Simulation summary

Crystal, Symmetry, System, Functional, Remark, Result, measured
orthorhombic ReMo2TiS8, Pmm2, "neutral S(Mo) center (site 2 of 2), simulation box of 24 atoms", DFT-r2SCAN, -, DOS within ~0.4 eV of E_F 0.358 states/eV per atom, -
α-cobalt, -, "(0001) surface, 14.1 Å thick", DFT-PBE, -, average nearest-neighbour interatomic distance 2.444 Å; distance between the top and bottom atomic planes of the slab 12.00 Å; minimum atomic pair distance r_min 2.426 Å, -
monoclinic W4PS5Se2, Cm, middle dopant pair, DFT (LDA), doubtful: it includes the strain energy of another functional's geometry, energy of the pair relative to the two isolated defects 0.148 eV, -
orthorhombic nickel monosilicide, Pnma, "(001) surface, 11.3 Å thick", DFT (LDA), -, DOS within ~0.2 eV of E_F 0.362 states/eV per atom, -
PtAl, P4/mmm, "(110) surface, 13.7 Å film", DFT-PBE, -, work function Φ 4.82 eV, -
zincblende niobium nitride, F-43m, "(110) surface, 8.4 Å thick", DFT-PBE, -, DOS within ~0.2 eV of E_F 0.625 states/eV per atom, -
monoclinic Ga5InN6, Cm, -, DFT-PBEsol, -, a-axis lattice constant 11.96 Å; cell length b 3.233 Å; unit-cell parameter c 7.720 Å, -
Ga5AlP2As4, R3, "neutral Al-on-Ga antisite (next to 4 As), 24-atom cell, from the pure elements", PET-OMat-S (machine-learned potential), -, energy of formation -0.29 eV, -
AuPd, -, "(11-20) slab, slab thickness ca. 8 Å, Miller indices {110} in the underlying cubic lattice, Ni substitution at the outermost Pd positions", DFT-PBEsol, -, calculated E_gap 0.00 eV, -
rhombohedral ZnCdSSe, R3m, -, DFT-HSE06, -, calculated E_gap 2.29 eV, "Cd0.5Zn0.5S0.5Se0.5 (wurtzite, P63mc): band gap = 2.43 eV (film, 300 K, optical transmission)"
GaAlPSb, R3m, "(11-20) surface, 4.1 Å film", PET-OMAD-S (machine-learned potential), -, γ_surf 0.57 J/m², -
monoclinic Sn6Ge2SSe5Te2, Pm, -, rev-vdW-DF2, -, average volume per atom 27.3 Å3/atom, -